DFT results

LiBeF3 [R-3] by r²SCAN+rVV10 -> average volume per atom 11.9 A^3/atom
tetragonal Bi$_{2}$SnTe$_{2}$ [I4/mmm, No. 139] by r2SCAN meta-GGA -> average volume per atom 33.4 A^3/atom
indium(III) phosphide (InP) by HSE06 hybrid DFT -> average volume per atom 25.7 A^3/atom [experiment: volume 25.41 Å³/atom (diffraction)]
trigonal BNH$_{2}$ [P3m1, No. 156] by r²SCAN+D4 -> average volume per atom 6.1 A^3/atom [experiment: BNH2 (P43212): volume 10.14 Å³/atom (diffraction)]
Tl2Te3 [C2/c] by r2SCAN meta-GGA -> average volume per atom 34.8 A^3/atom [experiment: Tl2Te3 (Cc): volume 32.91 Å³/atom (diffraction)]
RaPdTl [P-62m] by r2SCAN meta-GGA -> average volume per atom 29.7 A^3/atom
tetragonal MgMo$_{2}$Si$_{4}$ [I4/mmm, No. 139] by r2SCAN meta-GGA -> average volume per atom 14.4 A^3/atom
rhombohedral SrGaH$_{5}$ [R$\bar{3}$c, No. 167] by r²SCAN+rVV10 -> average volume per atom 10.7 A^3/atom
cubic Ni$_{7}$P$_{4}$ [P$\bar{4}$3m, No. 215] by DFT (PBEsol) -> average volume per atom 12.4 A^3/atom
trigonal RbCaIrH$_{6}$ [P3m1, No. 156] by r2SCAN meta-GGA -> average volume per atom 14.4 A^3/atom
CaCl2F8 [I422] by r2SCAN meta-GGA -> average volume per atom 14.4 A^3/atom
orthorhombic K$_{3}$SbSe$_{3}$S [Cmc2$_{1}$, No. 36] by r²SCAN+rVV10 -> average volume per atom 30.7 A^3/atom